Ti2FeCo2 (Immm), +1% uniaxial strain along [001]; PBEsol+DMFT; calculated bandgap energy: 0.0 eV
monoclinic TlZn2I5 (No. 5); SCAN (remark: doubtful: it includes the strain energy of another functional's geometry); heat of formation: -0.8 eV atom⁻¹
rhombohedral Mg4Pd3Cd (No. 166), lattice fixed to that of Mg4Pd3Zn; DFT-PBEsol; stiffness matrix element C33: 193.7 GPa; stiffness matrix element C44: 31.84 GPa; Poisson's ratio from the Hill-averaged bulk and shear moduli: 0.354; longitudinal sound speed in the polycrystalline material: 4.717 km/s; polycrystalline shear wave velocity: 2.241 km/s; Debye temperature from elastic constants: 298.6 K
tetragonal CoPdCu4Zn6 (No. 139); hybrid DFT (HSE06); volume: 13 Å3/atom
RuCo5Cu2 (P-6m2); MACE-MPA-0 (machine-learned potential); stiffness matrix element C44: 65.82 GPa; Poisson's ratio from the Hill-averaged bulk and shear moduli: 0.319; longitudinal sound speed in the polycrystalline material: 5.679 km/s; polycrystalline shear wave velocity: 2.927 km/s; Debye temperature from elastic constants: 430.2 K
trigonal sulfur (S) (No. 154); HSE06+D3; volume: 27 Å3/atom; vs measured: S (Fddd): volume = 25.52 Å³/atom (diffraction)
MoCrIr6 (P4/mmm), -3% uniaxial strain along [100]; PET-OMat-S (machine-learned potential); volume: 14 Å3/atom
rhombohedral La2PbI2 (No. 166); HLE17 (remark: doubtful); m_h* (harmonic average over directions): 2.005 m_e
tetragonal Pd8Li (No. 139); DFT-PBEsol; stiffness matrix element C33: 225.3 GPa; stiffness matrix element C44: 90.55 GPa; Poisson's ratio from the Hill-averaged bulk and shear moduli: 0.340; longitudinal sound speed in the polycrystalline material: 4.845 km/s; polycrystalline shear wave velocity: 2.386 km/s; Debye temperature from elastic constants: 329.0 K
orthorhombic POCl3 (No. 31), P = 4.5 GPa; rev-vdW-DF2; median energy of optical transitions: 9.517 eV
BeCu2ZrS4 (P1); DFT-PBEsol; electron effective mass m*: 0.99 m_e
cubic Cs2TlRhF6 (No. 225); DFT (r2SCAN); median energy of optical transitions: 8.483 eV
monoclinic Sr2MgNbO6 (No. 12), biaxial ε_∥ = -3%, (001) plane; PET-OMat-S (machine-learned potential); volume: 13 Å3/atom
tetragonal BaMn2Al2 (No. 139); MACE-MPA-0 (machine-learned potential) (remark: doubtful: it relaxed to a cell whose proportions differ from the given one's by over 8%); Voigt–Reuss–Hill shear modulus: 31.36 GPa; E_Hill: 79.74 GPa; Poisson's ratio from the Hill-averaged bulk and shear moduli: 0.271; longitudinal sound speed in the polycrystalline material: 4.733 km/s; polycrystalline shear wave velocity: 2.652 km/s; Debye temperature from elastic constants: 311.6 K
cubic MnRu (No. 221), lattice fixed to that of MnFe; MGGAC; calculated bandgap energy: 0.0 eV
tetragonal Cu2InBS4 (No. 82); GW (G₀W₀@HSE06); calculated bandgap energy: 2.3 eV
cubic titanium disulfide (No. 227), uniaxial strain ∥ [001]: -1.6%; hybrid DFT (HSE06); calculated bandgap energy: 0.2 eV; vs measured: unstrained TiS2 (CdI2 type, P-3m1): band gap = 0.3 eV (single crystal)
hexagonal iron diboride (FeB2) (No. 191); DFT-PBEsol; stiffness matrix element C12: 235.9 GPa; stiffness matrix element C13: 226.0 GPa; stiffness matrix element C33: 341.0 GPa; stiffness matrix element C44: 145.6 GPa; highest spin magnetic moment among all atomic sites: 0.595 μB; Poisson's ratio from the Hill-averaged bulk and shear moduli: 0.298
orthorhombic TaMnIr2 (No. 47), P = 8 GPa; DFT-PBEsol (remark: not the ground state); density of electronic states g(E) within roughly 0.4 eV on either side of the Fermi level: 0.820 states/eV per atom; highest spin magnetic moment among all atomic sites: 1.846 μB
tetragonal Ti4MnCu3 (No. 123); MACE-MPA-0 (machine-learned potential); volume: 14 Å3/atom
tetragonal Ag2CuIn2 (No. 139); DFT-PBEsol; lowest ω_opt(Γ) (< 0 if imaginary): 44.48 cm⁻¹
tetragonal LiIn5S4Se4 (No. 111); DFT-PBEsol; stiffness matrix element C33: 32.09 GPa; stiffness matrix element C44: 19.09 GPa; Poisson's ratio from the Hill-averaged bulk and shear moduli: 0.272; longitudinal sound speed in the polycrystalline material: 3.241 km/s; polycrystalline shear wave velocity: 1.815 km/s; Debye temperature from elastic constants: 203.3 K
monoclinic Ba3Sr2CaPd3Ag3 (No. 5); r2SCAN+rVV10; density of electronic states g(E) within roughly 0.4 eV on either side of the Fermi level: 0.481 states/eV per atom
Tl2VSCl5 (I4mm); rMS-RPBEl; volume: 30 Å3/atom